Simulation summary

Compound & Symmetry & System & Method & Calculated band gap [eV] & experimental value \\
\hline
orthorhombic tantalum(V) oxide & Cmmm & (010)-oriented surface, film thickness 6.5 Å & PBE0@PBE & 4.45 & bulk Ta2O5 (phase not stated): band gap = 4.2 eV (300 K) \\
trigonal Y₆Fe₃Cu & P-3 & - & DFT-PBE & 0.00 & - \\
monoclinic GaAlS₃ & C2/m & - & HSE06@PBE & 2.33 & - \\
rhombohedral ScGa₃O₆ & R3 & - & PBE0 & 5.84 & - \\
indium(III) arsenide & - & (001) slab, about 14 Å thick, with phosphorus in place of the outermost arsenic & DFT-PBE & 0.00 & - \\
monoclinic AlInGaAs₃ & Cc & - & hybrid DFT (HSE06) & 1.46 & - \\
rhombohedral Bi₂Te₂Se & R-3m & nanosheet, 3-layer slab & r2SCAN+D3(BJ) & 0.54 & bulk Bi2Te2Se (kawazulite, rhombohedral tetradymite-type, R-3m): band gap = 0.3 eV (single crystal, 295 K, infrared reflectance with Kramers-Kronig analysis) \\
tetragonal ZrSnO₄ & I4₁/amd & - & DFT-PBE & 2.52 & - \\